DFT results

MgZrGa6 in C2/m, no. 12, C2/m ordering
functional: HSE06
computed band gap: 0.00 eV

Hf3VCo4 in P4/mmm, no. 123, ε_biax = -2% in the (001) plane
functional: HSE06
computed band gap: 0.00 eV

BaCdAu2As2 in P-3m1, no. 164
functional: EV93
computed band gap: 0.00 eV

NbMo2Se4Te2 in P-6m2, no. 187, under uniaxial strain of +0.8% in the [11-20] direction
functional: PBEsol+DMFT
computed band gap: 0.00 eV

Sn3MoSe2Te6 in P3m1, no. 156
functional: HSE12
computed band gap: 0.00 eV

NaLiMgZrSe4 in P2/m, -1% uniaxial strain along [100]
functional: vdW-DF-cx
computed band gap: 0.54 eV

YbFe2O4 in C2/m
functional: HSE06
remark: 4f levels left out
computed band gap: 2.77 eV
experiment: YbFe2O4 (R-3m): optical gap 0.1 eV (approximate, linear extrapolation of absorption coefficient, ~50 nm film on YSZ (111), optical absorption edge extrapolation)

ScNi3Ga2 in P63/mmc, no. 194, under uniaxial strain of -1% in the [0001] direction
functional: HISS+SOC
computed band gap: 0.00 eV

Ga2BiSb in P-4m2, P-4m2 order with 33% unlike pairs
functional: LDA
computed band gap: 0.00 eV

BaCa3S4 in P4/mmm, no. 123, same cell size and shape as BaSr3S4
functional: HSE06
computed band gap: 3.35 eV

PbSnMgTe3 in Imm2, no. 44, biaxially strained by +3% in the (100) plane, cell otherwise fixed
functional: GW (G₀W₀@HSE06)
computed band gap: 0.62 eV

TiZr2S5Se in Cm
functional: HSE06+D3(BJ)
computed band gap: 1.19 eV

Hf3In in P63/mmc
functional: HSE06
computed band gap: 0.00 eV

Sr2TaO4 in I4/mmm, no. 139
functional: HSE03
computed band gap: 0.00 eV

SrCaPd2Al4Si2 in C2, no. 5, ε_biax = +1.2% in the (100) plane
functional: HSE03+SOC
computed band gap: 0.00 eV

Sc2Al3BN6 in R3, no. 146, same cell size and shape as Ga2Al3BN6
functional: SCAN+rVV10
computed band gap: 3.69 eV

Ru2V2CN3 in Cmmm, no. 65, same cell size and shape as Ti2V2CN3
functional: LDA
computed band gap: 0.00 eV

BaGe7P12 in R-3, no. 148, ε_biax = -1% in the (0001) plane
functional: PBEsol
computed band gap: 1.00 eV
experiment: unstrained BaGe7P12 (R-3): band gap 1.6 eV (powder, diffuse reflectance)

GeBiSbS4, sheet
functional: HSE06@PBE
computed band gap: 1.06 eV

SnHfGe2 in Pmc21, no. 26
functional: PBEsol
computed band gap: 0.00 eV

Bi2PS2 in C2/m, no. 12
functional: r2SCAN
computed band gap: 0.47 eV

CaGeTe2O8 in R-3m, no. 166
functional: HSE06
computed band gap: 0.00 eV

InGa7Se5S3 in P3m1, no. 156, ε_biax = -4.5% in the (0001) plane
functional: HSE12s
computed band gap: 2.33 eV

MnRh2S4 in Fd-3m, no. 227
functional: GW (G₀W₀@HSE06)
computed band gap: 1.84 eV

Sc2Al3SiGe in P-1, no. 2, biaxially strained by +4.5% in the (001) plane, cell otherwise fixed
functional: HSE03
computed band gap: 0.00 eV

GaAlPSb in P3m1
functional: LDA
computed band gap: 0.00 eV

Pb7Se3Te4 in R-3m, no. 166, 14% unlike-species pairs, R-3m ordering
functional: HSE06
computed band gap: 0.86 eV

NbSi2 in Cmcm, no. 63
functional: PBEsol
computed band gap: 0.00 eV
experiment: NbSi2 (phase not stated): band gap 0 eV (metallic, no gap)

ζ-Fe2N-type CV2, under an applied pressure of 2.5 GPa
functional: vdW-DF-C09
computed band gap: 0.00 eV
experiment: VC0.5 (alloy, orthorhombic, Pbcn) at ambient pressure: band gap 0 eV (a metal, no gap)

Mn7Pd9 in I4/mmm, at 9 GPa
functional: r2SCAN
remark: not the ground state
computed band gap: 0.00 eV

C5H5NO3S in P21/c, no. 14, under an applied pressure of 1.5 GPa
functional: HSE03
computed band gap: 4.03 eV

Cu5Au5Sn2 in P2, no. 3, under an applied pressure of 10 GPa
functional: r²SCAN+SOC
computed band gap: 0.00 eV